Computed values

When hexagonal SnAg<sub>2</sub>Au (P-6m2) is calculated with vdW-DF-cx, the cell volume per atom is 18.9 Å3/atom. When half-Heusler TiPtSn (F-43m) is calculated with LAK, the cell volume per atom is 20.4 Å3/atom. Experiment gives it a volume of 19.48 Å³/atom (diffraction). When zinc-blende Si<sub>0.5</sub>Ge<sub>0.5</sub> (at a pressure of 1.5 GPa) is calculated with Tersoff (force field), the cell volume per atom is 20.9 Å3/atom. When trigonal Hf<sub>2</sub>CO (P-3m1) is calculated with SevenNet-0 (machine-learned potential) (remark: without LO-TO splitting), the highest-frequency Γ mode without LO–TO splitting is 519 cm^-1. When δ′-NbN (P6<sub>3</sub>/mmc) is calculated with r²SCAN, the electrical resistivity at 300 K is 18.1 μΩ·cm. Experiment gives NbN (phase not stated) a resistivity of 78 μΩ cm. When tetragonal C<sub>3</sub>Si<sub>5</sub> (P-4m2) is calculated with GGA-PBEsol, the density ρ is 3.018 g/cm³, the ⟨d<sub>NN</sub>⟩ is 1.950 Å, the cell parameter a is 3.185 Å, the lattice parameter c is 9.573 Å and the mean bond length between the C site and its 4 nearest neighbours is 1.908 Å. When PdCuSn2 (P-3m1) is calculated with PET-OMat-S (machine-learned potential), the ΔH<sub>f</sub> is -0.27 eV atom⁻¹. We ran LDA on cubic ordered SrTe<sub>0.25</sub>S<sub>0.75</sub> (Pm-3m) and found that its harmonic mean of the directional hole effective masses is 0.382 m0, its G<sub>VRH</sub> is 32.28 GPa, its polycrystalline Young's modulus (Hill) is 80.08 GPa, its maximum phonon frequency at Γ (simulation cell) is 202.5 cm^-1, its energy of mixing ΔE<sub>mix</sub> (reference states: SrS and SrTe, both in space group Fm-3m) is 87.18 meV atom⁻¹ and its Poisson's ratio (Hill) is 0.240.